Computed values

Compound  Space group  System  Theory  Remark  Result  experimental value
WNbS3Te  P-6m2  -  PBE+D3(BJ)  -  crystal density 7.175 g/cm³; average nearest-neighbour interatomic distance 2.528 Å; unit cell dimension a 3.247 Å; c 25.37 Å; mean distance d_avg of the 6 nearest atoms from the Nb site 2.628 Å  -
TaVMoO8  Cm  -  r2SCAN  -  volume per atom 13.4 Å³/atom  -
Ta3SbSe10  Pmm2  -  RPBE  -  electronic density of states near the Fermi level (within about 0.4 eV) 0.555 states/eV per atom  -
ZrSSe  -  sheet, +3% biaxial strain in its plane  GFN1-xTB (tight binding)  -  minimum optical phonon frequency ω_min at the Γ point (imaginary modes negative) 106.4 cm-1  -
CoNi4Si10  R-3m  at 3 GPa  PBEsol  -  volume per atom 12.6 Å³/atom  -
NbZrO4  P4/mmm  +3.6% uniaxial strain along [110]  MACE-MPA-0 (machine-learned potential)  -  volume per atom 11.2 Å³/atom  -
Ta6AgAl  Pm-3  -  LDA  -  volume per atom 16.8 Å³/atom  -
Ge2ZrTiO6  Fm-3m  -  PBE+U  -  average electron effective mass 0.29 m₀  -
Zr3SiO8  P-43m  +3.6% uniaxial strain along [110]  r2SCAN  -  strain energy 10.21 meV/atom; stress along the uniaxial loading direction (positive for tension) 8.444 GPa  -
trigonal Te  -  +2% biaxial strain in the (0001) plane  PBEsol  -  volume per atom 32.5 Å³/atom  unstrained Te (P3121): volume = 33.94 Å³/atom (diffraction)
Hf2ZrTiO8  P-4m2  -  PBE  doubtful: it includes the strain energy of another functional's geometry  E_f -3.24 eV/atom  -
Al6P2As3Sb  Cm  +1.6% uniaxial strain along [001]  PBE  -  hole conductivity effective mass (directional harmonic mean) 0.282 m₀; strain energy 2.413 meV/atom; stress along the uniaxial loading direction (positive for tension) 2.049 GPa  -
CuCrHfSe4  P2/m  -  PET-OMat-S (machine-learned potential)  -  bulk elastic modulus 54 GPa  -
Ge3Si5  Amm2  +2% biaxial strain in the (100) plane, other dimensions held  GFN1-xTB (tight binding)  -  strain energy 9.951 meV/atom; half-trace of the in-plane stress tensor (compression negative) 3.288 GPa  -
CaF2  Fm-3m  +1.5% uniaxial strain along [110], other dimensions held  LDA  doubtful: it includes the strain energy of another functional's geometry  strain energy 8.510 meV/atom  -
In4S3Se3  P2/m  -  r2SCAN+rVV10  -  E_f -0.72 eV/atom  -